First-principles data

LaPt6Ge3Si in P-6m2 by r2SCAN+SOC => density of electronic states g(E) within roughly 0.4 eV on either side of the Fermi level 0.376 states/eV per atom
RbPO2H2 in No. 62 by hybrid DFT (HSE06) => length of lattice vector a 8.159 Å, lattice parameter b 6.424 Å, unit cell dimension c 7.761 Å; vs measured: a = 7.984, b = 6.368, c = 7.575 Å (298 K, diffraction, on the paper's own axes)
Na2CdSTe in No. 156, Zn substituting for Cd, 1 in 9 by hybrid DFT (HSE06) => calculated maximum gap around the Fermi energy 2.203 eV, calculated electronic gap between occupied and empty levels 2.203 eV
TiTaNbMo6 in No. 42, Hf substituting for Nb, 1 in 4 by r2SCAN+SOC => density of electronic states g(E) within roughly 0.4 eV on either side of the Fermi level 0.709 states/eV per atom
Y2Ni2Ga in No. 71, (010) facet, 7.9 Å film by r2SCAN+rVV10 => density of electronic states g(E) within roughly 0.2 eV on either side of the Fermi level 0.843 states/eV per atom
CaPbF6 in Fm-3m, V substituting for Pb, 1 in 4 by r2SCAN+rVV10 (remark: doubtful: the run may have ended in a false, metastable or unconverged electronic or spin state) => substitution energy E_sub -4.6 eV
AuAg4 in I4/mmm, (110) surface, 6.1 Å film by DFT (LDA) (remark: doubtful: it includes the strain energy of another functional's geometry) => surface formation energy 1.5 J/m²
Fe2CoPt3 in No. 65, (010) facet, 17.0 Å film by SevenNet-0 (machine-learned potential) => surface formation energy 1.4 J/m²
AlBNP in No. 156, (11-20) facet, 6.3 Å film by DFT (LDA) (remark: doubtful: it includes the strain energy of another functional's geometry) => surface formation energy 1.6 J/m²
Cr8N in No. 136, (100) facet, 16.5 Å film by hybrid DFT (HSE06) => density of electronic states g(E) within roughly 0.2 eV on either side of the Fermi level 0.532 states/eV per atom
D022 VPd3 in I4/mmm, Sn substituting for Pd (site 2 of 2), 1 in 24 by OFR2 (remark: doubtful: it includes the strain energy of another functional's geometry) => substitution energy E_sub -0.5 eV
Co4AsSb3 in No. 25, Bi substituting for As, 1 in 4 by DFT-PBEsol => substitution energy E_sub 0.8 eV
HfZr6N7 in C2/m, neutral Zr vacancy (site 1 of 3), 28-atom cell by r2SCAN+D3(BJ)-ATM+SOC => density of electronic states g(E) within roughly 0.4 eV on either side of the Fermi level 0.278 states/eV per atom
KSmPdO3 in C2/m by PBEsol+DMFT => largest persistent d-electron local moment in the paramagnet 0.024 μ_B, largest instantaneous d-shell magnetic moment 0.855 μ_B
Sr2ZnGa4Ge3 in No. 115, neutral Ge vacancy (4-fold site), 40-atom cell, from the pure elements by DFT-PBEsol => formation energy 0.4 eV
Pd8Zn2Se in No. 123, Br substituting for Se, 1 in 4 by HSEsol => density of electronic states g(E) within roughly 0.4 eV on either side of the Fermi level 0.426 states/eV per atom
VPd in Pnma, (100) surface, 9.2 Å film by DFT (r2SCAN) => avg. NN distance rNN 2.629 Å, slab thickness d between the centres of the outermost atoms 7.824 Å, separation of the closest pair of atoms 2.624 Å
Pd4Cu3Ga2, (10-10)-cut slab, about 7 Å thick (on the ordered crystal's own axes), with Mn for the outermost Cu by DFT (r2SCAN) => workfunction 4.4 eV
Zn2NBr in Pna21, (100) surface, 6.2 Å film by SOGGA => EA 3.5 eV
In2Al5As6Sb in No. 160, Si substituting for As (site 3 of 6), 16.7% Si by BLYP => calculated electronic gap between occupied and empty levels 0.000 eV
IrRhGe4 in I41/amd by DFT-PBEsol => heat of formation -0.3 eV atom⁻¹
Ca4PtAu in No. 123 by DFT (r2SCAN) => length of lattice vector a 4.985 Å, unit cell dimension c 7.092 Å, theoretical density 5.206 g/cm³, avg. NN distance rNN 3.037 Å, separation of the closest pair of atoms 3.026 Å
YSc2N3 in No. 63, C substituting for N (next to 4 Sc and 1 Y), 1 in 18 by rev-vdW-DF2 => calculated maximum gap around the Fermi energy 0.369 eV, calculated electronic gap between occupied and empty levels 0.000 eV
Ca2Hf3ZrIr4 in No. 21 by hybrid DFT (HSE06) (remark: doubtful: it includes the strain energy of another functional's geometry) => heat of formation -0.8 eV atom⁻¹
Cs3SO4F in No. 215, neutral O vacancy, 36-atom cell, from the pure elements by optPBE-vdW (remark: doubtful: it includes the strain energy of another functional's geometry) => formation energy 3.0 eV
La2AgSi3 in Fmmm, Ba substituting for La (next to 4 Ag and 8 Si), 1 in 8 by BEEF-vdW => density of electronic states g(E) within roughly 0.4 eV on either side of the Fermi level 0.469 states/eV per atom
Pb2SeTe in No. 10, (110) facet, 7.7 Å film by DFT-PBEsol => E_vac − E_VBM 4.9 eV
HfNbCr4 in F-43m, Co substituting for Cr, 1 in 16 by vdW-DF2 => substitution energy E_sub 0.1 eV
LaSi in No. 63 by HISS+SOC => atomic volume 26 Å³ per atom; vs measured: LaSi (Pnma): volume 25.16 Å³/atom (diffraction)
Al4PAsSb2 in No. 8, (010) facet, 4.1 Å film by hybrid DFT (HSE06) => avg. NN distance rNN 2.408 Å, slab thickness d between the centres of the outermost atoms 3.098 Å, separation of the closest pair of atoms 2.286 Å
Ca2MgTl4Al2 in No. 12 by DFT-PBEsol => density of electronic states g(E) within roughly 0.4 eV on either side of the Fermi level 0.427 states/eV per atom
TaMnCo2 in Fm-3m by DFT-PBEsol => atomic volume 13 Å³ per atom